First-principles data

Within DFT (PBEsol), orthorhombic GaAl3SbAs3 (Amm2, orthorhombic) is found to have a shear modulus (VRH average) of 35.60 GPa, an E_Hill of 90.20 GPa, a highest Gamma-point phonon wavenumber of the calculated cell of 362.5 1/cm, a mixing enthalpy with respect to Amm2 GaAl3As4 and Amm2 GaAl3Sb4 of 40.23 meV/atom, a Poisson's ratio from the Hill-averaged bulk and shear moduli of 0.267 and an empirically predicted hardness H_V of 5.375 GPa.
Within DFT-LDA, tetragonal SnPbSe2 (P4/mmm, tetragonal) (remark: doubtful: the result may have an error that comes from the set-up or the analysis) is found to have a shear modulus (VRH average) of 34.27 GPa, an E_Hill of 86.62 GPa, a Poisson's ratio from the Hill-averaged bulk and shear moduli of 0.264, a longitudinal wave speed c_L in a polycrystal of 3.737 km/s, a speed of sound (shear waves, polycrystal) of 2.117 km/s and a Debye temperature from elastic wave velocities of 235.8 K.
Within revPBE, K2AgAs (Cmcm) is found to have a shear modulus (VRH average) of 9.46 GPa, an E_Hill of 24.30 GPa, a Poisson's ratio from the Hill-averaged bulk and shear moduli of 0.285, a longitudinal wave speed c_L in a polycrystal of 3.059 km/s, a speed of sound (shear waves, polycrystal) of 1.678 km/s and a Debye temperature from elastic wave velocities of 175.0 K.
KRbSn2O3 (R-3m) was studied in MACE-MPA-0 (machine-learned potential), where its shear modulus (VRH average) equals 16.06 GPa, its E_Hill equals 38.38 GPa, its elastic stiffness coefficient c11 equals 66.51 GPa, its elastic stiffness coefficient c12 equals 17.68 GPa, its elastic stiffness coefficient c13 equals 3.89 GPa and its elastic stiffness coefficient c33 equals 27.52 GPa.
monoclinic MnFe3Co4P4 (Pm, monoclinic) was studied in SevenNet-l3i5 (machine-learned potential), where its shear modulus (VRH average) equals 59.23 GPa, its E_Hill equals 156.2 GPa, its highest Gamma-point phonon wavenumber of the calculated cell equals 410.4 1/cm, its mixing enthalpy with respect to Pnma MnCoP and Pnma FeCoP equals 13.34 meV/atom, its Poisson's ratio from the Hill-averaged bulk and shear moduli equals 0.319 and its longitudinal wave speed c_L in a polycrystal equals 5.502 km/s.
Within r2SCAN+D3(BJ), WMoSe3S (P3m1) is found to have a shear modulus (VRH average) of 39.19 GPa, an E_Hill of 94.88 GPa, a mixing enthalpy with respect to P-6m2 WMoSe4 and P-6m2 WMoS4 of 14.89 meV/atom and a Poisson's ratio from the Hill-averaged bulk and shear moduli of 0.211.
Within PET-OMAD-S (machine-learned potential), rocksalt SnAs (Fm-3m, cubic) is found to have a shear modulus (VRH average) of 29.37 GPa, an E_Hill of 77.20 GPa, an elastic stiffness coefficient c11 of 134.7 GPa, an elastic stiffness coefficient c12 of 36.55 GPa, an elastic stiffness coefficient c44 of 20.56 GPa and a Poisson's ratio from the Hill-averaged bulk and shear moduli of 0.314.
SnGeSi10 (Pm) was studied in GFN1-xTB (tight binding), where its shear modulus (VRH average) equals 41.42 GPa, its E_Hill equals 106.4 GPa, its highest Gamma-point phonon wavenumber of the calculated cell equals 468.5 1/cm, its mixing enthalpy with respect to P2/m GeSi5 and P2/m SnSi5 equals -20.77 meV/atom, its Poisson's ratio from the Hill-averaged bulk and shear moduli equals 0.284 and its empirically predicted hardness H_V equals 6.254 GPa.
Within DFT-LDA, orthorhombic ZnCdHg2S3Se (Pmm2, orthorhombic) is found to have a shear modulus (VRH average) of 19.38 GPa, an E_Hill of 52.99 GPa, a highest Gamma-point phonon wavenumber of the calculated cell of 313.0 1/cm, a Poisson's ratio from the Hill-averaged bulk and shear moduli of 0.367, a longitudinal wave speed c_L in a polycrystal of 3.739 km/s and a speed of sound (shear waves, polycrystal) of 1.712 km/s.
Within PET-OMAD-S (machine-learned potential), rock-salt PbSe (Fm-3m) is found to have a shear modulus (VRH average) of 21.63 GPa, an E_Hill of 56.38 GPa, an elastic stiffness coefficient c11 of 123.7 GPa, an elastic stiffness coefficient c12 of 9.79 GPa, an elastic stiffness coefficient c44 of 9.78 GPa and a Poisson's ratio from the Hill-averaged bulk and shear moduli of 0.303. In experiments on PbSe (Fm-3m), the shear modulus is 25.3 GPa (rock salt, ultrasonic sound velocity), the Young's modulus is 65.2 GPa (300 K, ultrasonic pulse-echo), the C11 is 124 GPa (cubic), the C12 is 19.3 GPa (rock salt, 298 K), the C44 is 15.9 GPa (rock salt, 298 K) and the Poisson's ratio is 0.27 (polycrystal).
TaNbN2 (P-6m2) was studied in PET-OMAD-S (machine-learned potential), where its shear modulus (VRH average) equals 180.1 GPa, its E_Hill equals 451.6 GPa, its elastic stiffness coefficient c11 equals 527.3 GPa, its elastic stiffness coefficient c12 equals 202.3 GPa, its elastic stiffness coefficient c13 equals 187.8 GPa and its elastic stiffness coefficient c33 equals 538.5 GPa.
tetragonal Zn4TeSe2O (P-42m, tetragonal) was studied in DFT (PBE), where its shear modulus (VRH average) equals 25.77 GPa, its E_Hill equals 67.94 GPa, its highest Gamma-point phonon wavenumber of the calculated cell equals 331.5 1/cm, its mixing enthalpy with respect to P-43m Zn4TeSe3 and P-43m Zn4TeO3 equals 55.69 meV/atom, its Poisson's ratio from the Hill-averaged bulk and shear moduli equals 0.318 and its longitudinal wave speed c_L in a polycrystal equals 4.233 km/s.
Within DFT (PBEsol), β-GaN is found to have a shear modulus (VRH average) of 106.4 GPa, an E_Hill of 268.5 GPa, an elastic stiffness coefficient c11 of 270.1 GPa, an elastic stiffness coefficient c12 of 146.8 GPa and an elastic stiffness coefficient c44 of 153.3 GPa. In experiments on it, the C11 is 285 GPa (4.7 K, picosecond acoustics). In experiments on GaN (F-43m), the Young's modulus is 293 GPa (film, Berkovich nanoindentation), the C12 is 149 GPa (film, 515 nm, 295 K, surface Brillouin scattering) and the C44 is 157.7 GPa (film, 515 nm, 295 K, surface Brillouin scattering). In experiments on GaN (P63mc), the shear modulus is 118 GPa.
Within PET-OMAD-S (machine-learned potential), monoclinic TiPdSi2 (P21/m, monoclinic) (remark: doubtful: it relaxed to a cell whose proportions differ from the given one's by over 8%) is found to have a shear modulus (VRH average) of 29.98 GPa and an E_Hill of 84.13 GPa.
InGa2Al3P6 (Cm) was studied in PET-OMat-S (machine-learned potential), where its shear modulus (VRH average) equals 44.01 GPa, its E_Hill equals 110.5 GPa, its highest Gamma-point phonon wavenumber of the calculated cell equals 418.7 1/cm, its mixing enthalpy with respect to R3m GaAlP2 and R3m InAlP2 equals -1.809 meV/atom, its Poisson's ratio from the Hill-averaged bulk and shear moduli equals 0.256 and its empirically predicted hardness H_V equals 6.646 GPa.
tetragonal Sc2S2Se (I-4m2, tetragonal) was studied in r2SCAN meta-GGA (remark: doubtful: the cell is unstable against strain in DFT), where its shear modulus (VRH average) equals 14.23 GPa, its E_Hill equals 39.99 GPa, its elastic stiffness coefficient c11 equals 106.9 GPa, its elastic stiffness coefficient c12 equals 37.50 GPa, its elastic stiffness coefficient c13 equals 51.34 GPa and its elastic stiffness coefficient c33 equals 152.4 GPa.
trigonal La2NiPd3Zn3Ge3 (P3m1, trigonal) was studied in PET-OMat-S (machine-learned potential), where its shear modulus (VRH average) equals 36.37 GPa, its E_Hill equals 96.31 GPa, its highest Gamma-point phonon wavenumber of the calculated cell equals 253.0 1/cm and its mixing enthalpy with respect to P6/mmm La2Pd4Zn3Ge3 and P6/mmm La2Ni4Zn3Ge3 equals 8.582 meV/atom.
orthorhombic Mg2Zn2SiGeO8 (Imm2, orthorhombic) was studied in rigid-ion Morse (force field), where its shear modulus (VRH average) equals 91.68 GPa, its E_Hill equals 235.2 GPa, its highest Gamma-point phonon wavenumber of the calculated cell equals 902.0 1/cm and its mixing enthalpy with respect to Imma MgZnSiO4 and Imma MgZnGeO4 equals 4.853 meV/atom.
Within PET-OMAD-S (machine-learned potential), hexagonal InAl3C3 (P-6m2, hexagonal) is found to have a shear modulus (VRH average) of 37.06 GPa, an E_Hill of 101.3 GPa, an elastic stiffness coefficient c11 of 209.7 GPa, an elastic stiffness coefficient c12 of 135.8 GPa, an elastic stiffness coefficient c13 of 43.75 GPa and an elastic stiffness coefficient c33 of 277.9 GPa.
orthorhombic W2MoSi6 (Immm, orthorhombic) was studied in PET-OMat-S (machine-learned potential), where its shear modulus (VRH average) equals 159.8 GPa, its E_Hill equals 382.8 GPa, its Poisson's ratio from the Hill-averaged bulk and shear moduli equals 0.198, its longitudinal wave speed c_L in a polycrystal equals 7.045 km/s, its speed of sound (shear waves, polycrystal) equals 4.323 km/s and its Debye temperature from elastic wave velocities equals 594.5 K.
cubic Pb4TeS3 (Pm-3m, cubic) was studied in DFT (PBEsol), where its shear modulus (VRH average) equals 31.50 GPa, its E_Hill equals 79.42 GPa, its Poisson's ratio from the Hill-averaged bulk and shear moduli equals 0.261, its longitudinal wave speed c_L in a polycrystal equals 3.551 km/s, its speed of sound (shear waves, polycrystal) equals 2.020 km/s and its Debye temperature from elastic wave velocities equals 219.4 K.
tetragonal LaNi2SiGe (I4mm, tetragonal) was studied in SevenNet-0 (machine-learned potential), where its shear modulus (VRH average) equals 35.97 GPa, its E_Hill equals 97.54 GPa, its elastic stiffness coefficient c11 equals 175.5 GPa, its elastic stiffness coefficient c12 equals 80.12 GPa, its elastic stiffness coefficient c13 equals 90.57 GPa and its elastic stiffness coefficient c33 equals 144.2 GPa.
monoclinic HfZr2Ti3N6 (Cm, monoclinic) was studied in PET-MAD-S 1.6 (machine-learned potential), where its shear modulus (VRH average) equals 141.9 GPa, its E_Hill equals 352.6 GPa and its Poisson's ratio from the Hill-averaged bulk and shear moduli equals 0.243.
monoclinic NbTa3O8 (P2/m, monoclinic) was studied in SevenNet-0 (machine-learned potential), where its shear modulus (VRH average) equals 69.28 GPa, its E_Hill equals 187.4 GPa and its highest Gamma-point phonon wavenumber of the calculated cell equals 597.8 1/cm.
orthorhombic ZrTa3Si2Ge2 (Fmmm, orthorhombic) was studied in PET-OMAD-S (machine-learned potential), where its shear modulus (VRH average) equals 56.77 GPa, its E_Hill equals 152.7 GPa and its highest Gamma-point phonon wavenumber of the calculated cell equals 350.2 1/cm.
orthorhombic PtPdSi2 (Pmn21, orthorhombic) was studied in PET-OMat-S (machine-learned potential), where its shear modulus (VRH average) equals 64.87 GPa, its E_Hill equals 171.1 GPa, its Poisson's ratio from the Hill-averaged bulk and shear moduli equals 0.319, its longitudinal wave speed c_L in a polycrystal equals 5.000 km/s, its speed of sound (shear waves, polycrystal) equals 2.578 km/s and its Debye temperature from elastic wave velocities equals 346.9 K.
Within PET-MAD-S 1.6 (machine-learned potential), monoclinic TaWO3 (Cm, monoclinic) is found to have a shear modulus (VRH average) of 112.9 GPa, an E_Hill of 289.3 GPa, a highest Gamma-point phonon wavenumber of the calculated cell of 675.2 1/cm, a Poisson's ratio from the Hill-averaged bulk and shear moduli of 0.282, a longitudinal wave speed c_L in a polycrystal of 5.492 km/s and a speed of sound (shear waves, polycrystal) of 3.028 km/s.
Within MACE-MPA-0 (machine-learned potential), orthorhombic Co4HfZrGe4 (Cmmm, orthorhombic) is found to have a shear modulus (VRH average) of 67.54 GPa, an E_Hill of 179.4 GPa, a highest Gamma-point phonon wavenumber of the calculated cell of 323.9 1/cm, a Poisson's ratio from the Hill-averaged bulk and shear moduli of 0.328, a longitudinal wave speed c_L in a polycrystal of 5.401 km/s and a speed of sound (shear waves, polycrystal) of 2.733 km/s.
Within MACE-MPA-0 (machine-learned potential), tetragonal Ga5AsSb4 (I-4, tetragonal) is found to have a shear modulus (VRH average) of 26.29 GPa, an E_Hill of 66.89 GPa, an elastic stiffness coefficient c11 of 77.86 GPa, an elastic stiffness coefficient c12 of 30.95 GPa, an elastic stiffness coefficient c13 of 38.29 GPa and an elastic stiffness coefficient c33 of 69.88 GPa.
Within DFT (PBE), zinc-blende SiGe (F-43m) is found to have a shear modulus (VRH average) of 56.20 GPa, an E_Hill of 134.5 GPa, an elastic stiffness coefficient c11 of 130.6 GPa, an elastic stiffness coefficient c12 of 45.69 GPa, an elastic stiffness coefficient c44 of 67.83 GPa and a Poisson's ratio from the Hill-averaged bulk and shear moduli of 0.197.
HfTiCu2Ge2 (I4mm) was studied in PET-OMat-S (machine-learned potential), where its shear modulus (VRH average) equals 68.94 GPa, its E_Hill equals 176.2 GPa, its elastic stiffness coefficient c11 equals 204.1 GPa, its elastic stiffness coefficient c12 equals 110.5 GPa, its elastic stiffness coefficient c13 equals 80.49 GPa and its elastic stiffness coefficient c33 equals 239.3 GPa.
rhombohedral Ga3Al2As4Sb (R3m, rhombohedral) was studied in PET-OMAD-S (machine-learned potential), where its shear modulus (VRH average) equals 34.29 GPa, its E_Hill equals 86.30 GPa, its elastic stiffness coefficient c11 equals 110.8 GPa, its elastic stiffness coefficient c12 equals 36.15 GPa, its elastic stiffness coefficient c13 equals 29.81 GPa and its elastic stiffness coefficient c33 equals 123.1 GPa.